Simulation summary

rVV10 run on monoclinic C₂₀H₈Cl₄N₂ (P2₁/c), P = 4 GPa finished: frequency of the lowest Γ-point optical mode (negative values denote imaginary frequencies) = 36.62 cm⁻¹
rev-vdW-DF2 run on monoclinic MnN₂Se₂ (C2/m), moments aligned ↑↑↓ finished: net magnetic moment μ = 0.19 μB per atom
MEAM (force field) run on VPt3 (Pm-3m), +1% biaxial strain in the (001) plane finished: E(ε) − E(0) = 2.377 meV per atom, half-trace of the in-plane stress tensor (compression negative) = 2.846 GPa
DFT (r2SCAN) run on orthorhombic Sn₂Nb (Fddd) finished: volume per atom = 22.5 Å³/atom; vs experiment: volume 22.19 Å³/atom (diffraction)